Computed values

Q: What does r²SCAN give for the LuAg$_{2}$Cd(1 1 0) surface (Fm$\bar{3}$m)?
A: The E$_{vac}$ − E$_{F}$ is 3.83 eV.

Task: estimate the r2SCANh result for orthorhombic Ru$_{2}$Si$_{3}$.
Answer: volume per atom 13.6 Å³ per atom
Measurements on it find a volume of 13.45 Å³/atom (diffraction).

Task: estimate the PBEsol result for Ba$_{5}$Nb$_{5}$O$_{17}$ (Immm).
Answer: magnetic moment 0.00 μB/atom

Q: What does r²SCAN give for MnPt4Cu3 (R-3m)?
A: The bulk modulus is 207 GPa.